DFT results

crystal & symmetry & case & functional & average volume per atom [Å3/atom] & experiment \\
\hline
luzonite Ga3AlAs4 & P-43m & +2.4% biaxial strain in the (001) plane & GFN1-xTB (tight binding) & 23.9 & - \\
CdZn3S3Se & R3m & +2% biaxial strain in the (0001) plane & Stillinger-Weber (force field) & 22.4 & - \\
TiWO₄ & Pmn2₁, no. 31 & 6 GPa & r2SCAN & 10.6 & - \\
L12 FePd3 & Pm-3m & - & CHGNet 0.3.0 (machine-learned potential) & 14.6 & - \\
B2 CdAg & - & - & MACE-MPA-0 (machine-learned potential) & 19.4 & volume = 18.46 Å³/atom (diffraction) \\
W₂CSi & P6̄m2, no. 187 & - & r2SCAN & 12.5 & - \\
Pb₃Se₂Te & C2/c, no. 15 & - & PBEsol & 29.9 & - \\
infinite-layer FeCaO₂ & P4/mmm, no. 123 & - & PBEsol & 11.3 & volume = 12.69 Å³/atom (diffraction) \\